Computed values

As measured, H4Al2Si2O9 (P1) has a volume of 9.67 Å³/atom (2 K, diffraction).
Q: What does rev-vdW-DF2 give for triclinic H₄Al₂Si₂O₉ (space group P1)?
A: The V/N is 9.7 A^3/atom.

Task: estimate the GGA-PBEsol result for monoclinic Sc₃Cu₃Se₄S₂ (space group Cm).
Answer: V/N 19.3 A^3/atom

Q: What does GGA-PBEsol give for orthorhombic GaSc₂N₃ (space group Imm2) (remark: doubtful: it relaxed to a cell whose proportions differ from the given one's by over 8%)?
A: The V/N is 13.3 A^3/atom.

Task: estimate the HSE06 hybrid DFT result for Ag8Sn (space group I4/mmm).
Answer: V/N 18.3 A^3/atom